crystal, symmetry, functional, calculated energy gap [eV], measured
B3 Cl1 S4, Cmc2_1, hybrid DFT (HSE06), 3.6, -
As2 O7 Zn2, P-3, hybrid DFT (HSE06), 2.5, -
Hf4 In1 N1, P2/m, hybrid DFT (HSE06), 0.0, -
Fe4 Mn1 N1 Se4, P2/c, DFT (r2SCAN), 0.4, -
BaHgS2, Pa-3, DD-r2SCANH with spin-orbit coupling, 4.3, -
V13O31, P-6, hybrid DFT (HSE06), 0.0, -
As2 Ca2 Cd1, Cmc2_1, hybrid DFT (HSE06), 1.6, band gap 1.0 eV (UV/vis absorption)
Ca3 O12 Si3 Y2, I4_1/acd, hybrid DFT (HSE06), 5.0, -
As1 La1 O6 Si1, P312, hybrid DFT (HSE06), 6.2, -
In2Ti2O7, Fd-3m, DFT-PBEsol, 0.5, -
Ba3 Ge1 O1, R-3, hybrid DFT (HSE06), 0.0, "Ba3 Ge1 O1 (orthorhombic inverse perovskite, Pnma): band gap 0.58 eV (ceramic, 300 K, diffuse reflectance)"
Ni3 O8 P2, Cmce, hybrid DFT (HSE06), 4.9, "Ni3 O8 P2 (P21/c): band gap 4.74 eV (powder, diffuse reflectance)"
CuGaSnSeS3, Pc, hybrid DFT (HSE06), 2.0, -
Cs1 Cu7 Sn8, P-3m1, r2SCAN+rVV10, 0.0, -
Mg3 S4 Zr1, P6_3/mmc, DD-RSH-CAM with spin-orbit coupling, 0.9, -
AlCr2VO6, R3, hybrid DFT (HSE06), 3.1, -
Hf2ZrO6, P42/mnm, DFT (r2SCAN), 4.4, -
Co2 Cu1 Te1, P4mm, DFT (r2SCAN), 0.0, -
BN, P63mc, hybrid DFT (HSE06), 6.9, "BN (h-BN, P63/mmc): band gap 5.9 eV (approximate)"
Al16 Li16 S2 Se37 Zn8, P1, hybrid DFT (HSE06), 3.1, -
Ag15 Cu1 N32 Nb1 P15, P1, r2SCANh, 2.8, -
LiLa2CoO6, R-3, r2SCAN+U, 0.9, -
OsB2, P63/mmc, DFT (r2SCAN), 0.0, "OsB2 (Pmmn): band gap 0 eV (a metal, no gap)"
As20 Hf5 Mg4 Sc11, I4/m, DFT (r2SCAN), 0.0, -
Ag1 O4 Tc1, I4_1/amd, hybrid DFT (HSE06), 3.3, -
BaLaGaHfO6, R3, hybrid DFT (HSE06), 6.2, -
Be4GeSi3N8, P1, G0W0 with spin-orbit coupling, 7.2, -
Ca2WTeO8, P2/c, DD-RSH-CAM with spin-orbit coupling, 6.2, -
ZnBeTe2, P-4m2, hybrid DFT (HSE06), 2.5, -
Ag1 Al2 Li1 O12 Si3 Ti1, P2_1, hybrid DFT (HSE06), 5.4, -
wurtzite HgTe, -, r2SCAN+rVV10, 0.0, "HgTe (zincblende, F-43m): band gap 0.0 eV (298 K, zero-gap, direct)"
Ge1 O3 Tl2, P2_1/c, DD-r2SCANH with spin-orbit coupling, 3.9, -